DFT results

Q: What does TM give for an ultrathin sheet of PtSe4Te (space group P-1) (1 ML)?
A: The ionization potential is 5.3 eV.

Q: What does DFT-PBEsol give for the (11-20) surface of InAl2NAs2 (space group P3m1) (5.8 Å film)?
A: The electron affinity is 4.5 eV.

Q: What does DFT-r2SCAN give for the (10-11) surface of Ba2Sr7 (space group P-3m1) (10.5 Å film)?
A: The surface energy is 0.4 J/m2.

Task: estimate the r²SCAN+SOC result for Mn(Ru) in B2IrLaRu (space group I-4m2) (20% Mn doping).
Answer: density of states within about 0.4 eV of the Fermi level 0.441 states/eV per atom

Q: What does DFT-PBEsol give for Cd(Na) in bcc Na (1-in-32 replacement)?
A: The lattice constant a is 4.136 Å, the mean distance from the doped site to its 8 nearest neighbours is 3.361 Å and the change in volume per atom is -2.575 %.

Q: What does r²SCAN+SOC give for CuIr2Pd (space group F222)?
A: The volume is 14 Å³/atom.

Q: What does HSE06+D3(BJ) give for ClMo6Se15Ta2 (space group Cm)?
A: The density of states within about 0.4 eV of the Fermi level is 0.260 states/eV per atom.

Q: What does rMS-RPBEl give for Mo7N8Ti (space group P-6m2)?
A: The density of states within about 0.4 eV of the Fermi level is 0.396 states/eV per atom.

Q: What does MS-PBEl give for AgPd5InSb (space group I4mm)?
A: The density of states within about 0.4 eV of the Fermi level is 0.429 states/eV per atom.

Task: estimate the DFT-HSE06 result for RuSc2Zn2 (space group I4/mmm) (remark: doubtful).
Answer: density of states within about 0.2 eV of the Fermi level 0.242 states/eV per atom

Q: What does PBEsol0 give for neutral Va(O) (site 2 of 3) in O8P2ScV (space group C2/m) (calculated in a cell of 36 atoms)?
A: The theoretical widest gap near the Fermi level is 3.714 eV, the theoretical gap between filled and empty levels is 3.714 eV, the net spin moment of the cell is 6 μB and the largest spin moment on one atom is 1.633 μB.

Task: estimate the TASK result for Pt(Cr) in CrKO2 (space group C2/m) (1-in-8 replacement) (remark: doubtful: the run may have ended in a false, metastable or unconverged electronic or spin state).
Answer: net spin moment of the cell 2.002 μB

Q: What does HISS give for Sr substituting for Y (site 3 of 3) in MgY2Zn3 (space group P-3m1) (1 in 12)?
A: The density of states within about 0.4 eV of the Fermi level is 0.387 states/eV per atom.

Task: estimate the DFT-HSE06 result for Cu4Mg2SiGeSe7S (space group Pm).
Answer: density 4.652 g/cm³, mean distance to the nearest neighbour 2.350 Å, lattice constant a 6.769 Å, lattice constant b 8.040 Å, lattice constant c 6.799 Å and β of the conventional cell 107.6 °

Task: estimate the DFT-PBEsol result for In3NiPd (space group P-3m1).
Answer: lowest optical phonon at the zone centre (negative if imaginary) 56.34 cm⁻¹

Q: What does r²SCAN+rVV10 give for orthorhombic CuGeO3 (space group Pmma) (remark: not the ground state)?
A: The largest spin moment on one atom is 0.713 μB.

Task: estimate the r²SCAN+rVV10 result for CoPdPt2Se6 (space group R-3).
Answer: density of states within about 0.4 eV of the Fermi level 0.367 states/eV per atom and energy of mixing from CoPd3Se6 and CoPt3Se6 in the R-3 structure -56.18 meV/atom

Q: What does AM05 give for Ru substituting for Fe in FeCoAs (space group P-62m) (1 in 9)?
A: The density of states within about 0.4 eV of the Fermi level is 0.869 states/eV per atom, the spin polarisation near the Fermi level is -55.21 %, the net spin moment of the cell is 19.15 μB and the largest spin moment on one atom is 2.134 μB.

Measurements on BFe2 (I4/mcm) find an ordered moment of 1.9 μB (tetragonal CuAl2-type, for Fe).
Task: estimate the r²SCAN+rVV10 result for tetragonal BFe2 (space group I4/mcm).
Answer: density of states within about 0.4 eV of the Fermi level 0.462 states/eV per atom, spin polarisation near the Fermi level -44.26 % and largest spin moment on one atom 2.496 μB

Q: What does DFT-r2SCAN give for a (100)-oriented film of B2IrNi3 (≈11-Å-thick layer, film plane {111} in the underlying cubic frame, outermost Ir exchanged for Rh)?
A: The density of states within about 0.2 eV of the Fermi level is 0.488 states/eV per atom.

Task: estimate the r²SCAN+D4 result for Cu3O (space group P-31m).
Answer: density of states within about 0.4 eV of the Fermi level 0.240 states/eV per atom

Q: What does DFT-r2SCAN give for a CGe2La2Mn2(010) slab (space group C2/m) (8.2-Å-thick slab) (remark: doubtful)?
A: The surface energy is 1.0 J/m2.

Measurements on Si2U (phase not stated) find a work function of 3 eV (thermionic emission).
Task: estimate the DFT-r2SCAN result for a β-Si2U(11-20) slab (space group P6/mmm) (8.0-Å-thick slab) (remark: doubtful).
Answer: work function 3.8 eV

Q: What does r²SCAN+D3(BJ) give for Cd(Al) (site 3 of 6) in ordered AlAs0.75Sb0.25 (space group Cm) (1-in-24 replacement)?
A: The theoretical widest gap near the Fermi level is 1.580 eV and the theoretical gap between filled and empty levels is 0.000 eV.